DFT results

At the HSE06 hybrid DFT level, hafnium disulfide in R-3m, #166 shows a theoretical band gap of 1.78 eV. In the lab, HfS2 (P-3m1) shows a band gap of 2.06 eV (an indirect gap, at 20 K, by optical transmittance and thermoreflectance, on a single crystal). According to HSE06 hybrid DFT, the sodium manganese telluride Na3Mn4Te6 in C2/m, #12 has a theoretical band gap of 0.00 eV. According to HSE06 hybrid DFT, the calcium titanium iridium silicide CaTiIr2Si in I-4m2, #119 has a theoretical band gap of 0.00 eV. According to HSE06 hybrid DFT, the rubidium silver iron bromide Rb2AgFeBr6 in Fm-3m, #225 has a theoretical band gap of 1.51 eV. According to HSE06 hybrid DFT, Ca2HgBr6 in C2/m has a theoretical band gap of 3.04 eV. At the r2SCAN+rVV10 level, La4GeBiS2 in P2/m shows a theoretical band gap of 0.00 eV. At the r2SCAN meta-GGA level, the titanium vanadium molybdenum boride TiV2Mo3B4 in Amm2, #38 shows a theoretical band gap of 0.00 eV. According to HSE06 hybrid DFT, the nickel gold telluride NiAu2Te2 in Ibam, #72 has a theoretical band gap of 0.00 eV. At the r2SCAN+rVV10 level, C21H13NOS2 in P-1, #2 shows a theoretical band gap of 1.44 eV. At the HSE06 hybrid DFT level, scandium metaphosphate in Cc, #9 shows a theoretical band gap of 7.39 eV. According to HSE06 hybrid DFT, the calcium plutonium bromide CaPu3Br8 in R-3m, #166 has a theoretical band gap of 0.87 eV. According to HSE06 hybrid DFT, C14H9Cl2NO5 in P-1, #2 has a theoretical band gap of 3.36 eV. At the HSE06 hybrid DFT level, SnAuAgBaSe4 in C2, #5 shows a theoretical band gap of 0.97 eV. At the HSE06 hybrid DFT level, the barium zirconium sulfide Ba3Zr2S7 in Cmmm, #65 shows a theoretical band gap of 1.15 eV. As measured, Ba3Zr2S7 (P42/mnm) has a band gap of 1.28 eV (single crystal, 295 K, photoluminescence peak). At the HSE06 hybrid DFT level, LiVH4P4O14 in P-1 shows a theoretical band gap of 3.60 eV. According to HSE06 hybrid DFT, the barium manganese bromide BaMnBr4 in I4_1/amd, #141 has a theoretical band gap of 5.29 eV. At the HSE06 hybrid DFT level, RbNa2SnF8 in P2/m shows a theoretical band gap of 4.55 eV. According to HSE06 hybrid DFT, the nickel gold selenide NiAuSe4 in P2/m, #10 has a theoretical band gap of 0.00 eV. According to HSE06 hybrid DFT, FeNiPt intermetallic in C2, #5 has a theoretical band gap of 0.00 eV. At the HSE06 hybrid DFT level, C11H9F2N5OS in P-1, #2 shows a theoretical band gap of 2.57 eV. According to HSE06 hybrid DFT, the rubidium copper oxide Rb3Cu5O4 in P2_1/c, #14 has a theoretical band gap of 3.00 eV. According to HSE06 hybrid DFT, Bi2AlSe4Br in C2/m has a theoretical band gap of 1.88 eV. At the HSE06 hybrid DFT level, C5H5NO2 in P2_12_12_1, #19 shows a theoretical band gap of 4.72 eV. According to HSE06 hybrid DFT, the barium copper ruthenium oxide Ba2CuRuO6 in I4/mmm, #139 has a theoretical band gap of 0.00 eV.